Calculated properties

orthorhombic Pt2EuLa in Amm2, no. 38; DFT-r2SCAN; volume 24.8 Å³/atom
orthorhombic Ni5BaSb2 in Immm, no. 71; DFT-r2SCAN; volume 17.4 Å³/atom
tetragonal Ni6MnCr in P4/mmm, no. 123; DFT-r2SCAN; volume 11.1 Å³/atom
monoclinic Cu2Ag2F7 in C2/m, no. 12; r²SCAN+U; volume 12.8 Å³/atom
monoclinic Zn2NiSc8 in C2/m, no. 12; DFT-r2SCAN; volume 20.8 Å³/atom
tetragonal HfCu4Se4 in I-42m, no. 121; DFT-r2SCAN; volume 20.7 Å³/atom
monoclinic UKSe3S in P21/m, no. 11; r²SCAN+rVV10; volume 27.1 Å³/atom
La3In4 in Cmcm; DFT-r2SCAN; volume 31.0 Å³/atom
cubic In3S4 in P-43m, no. 215; r²SCAN+rVV10; volume 27.1 Å³/atom [experiment: In3S4 (Fd-3m): volume = 22.02 Å³/atom (diffraction)]
rhombohedral Cs3B12H12Cl in R-3m, no. 166; DFT-r2SCAN; volume 13.1 Å³/atom
monoclinic TcBaO4I in C2/m, no. 12; r²SCAN+rVV10; volume 24.0 Å³/atom
monoclinic Ag2CaBa2S4 in C2/m, no. 12; r²SCAN+rVV10; volume 24.2 Å³/atom